Simulation summary

- Fe₃GaB (space group Pm-3m), NSP calculation: SCAN (remark: doubtful) density of states N(E) averaged over approximately EF ± 0.4 eV 1.344 states/eV per atom
- MnBiSbTe4, sheet: HSE06 calculated Eg 1.1 eV
- CrFeO3 (space group R32): PBE E_form -1.6 eV per atom
- cadmium tin arsenide (space group R-3m): revTPSS calculated Eg 0.0 eV; vs experiment: CdSnAs2 (I-42d): band gap 0.26 eV
- SrCaH4 (space group Cmc21), at 2 GPa: r²SCAN+D3(BJ) volume 13 Å³ per atom
- lithium hexafluorotitanate (space group P4₂/mnm), -1.5% equibiaxial strain in (001): PET-MAD-S 1.6 (machine-learned potential) frequency of the lowest Γ-point optical mode (negative values denote imaginary frequencies) 59.31 1/cm
- calcite-type cobalt(II) carbonate: LDA magnetic moment 0.0 μB per atom
- zinc thiogallate (space group Ama2): PET-OMAD-S (machine-learned potential) volume 20 Å³ per atom
- NiAs-type chromium antimonide, NSP calculation: PBE volume 19 Å³ per atom; vs experiment: CrSb (P63/mmc): volume 19.88 Å³/atom (diffraction)
- ordered Hf₀.₇₅Zr₀.₂₅O₂ (space group I-42m): PBEsol me* 0.81 m_0
- ordered Sn₀.₅Ge₀.₅ (space group Cm), +0.5% equibiaxial strain in (001): PBE volume 24 Å³ per atom
- lanthanum yttrium oxide (space group P-3m1), +1% equibiaxial strain in (10-10): PW91 calculated smallest direct gap 3.995 eV
- C14 TiMn₂, +2.4% equibiaxial strain in (0001): PBE (remark: doubtful) magnetic moment 0.3 μB per atom
- CaCdAsI (space group Pmm2), lattice parameters set to CaZnAsI values: HSE06@PBE calculated smallest direct gap 1.758 eV
- ordered WS₁.₂₅Se₀.₇₅ (space group Cm), Cm ordering, 55% unlike pairs: PET-OMat-S+D3(BJ) (machine-learned potential) total energy minus that of the Cm configuration in which 45% of pairs are unlike -2.084 meV atom⁻¹
- NiHgSi₄ (space group P4/mmm), at a pressure of 6 GPa: MACE-MPA-0 (machine-learned potential) volume 16 Å³ per atom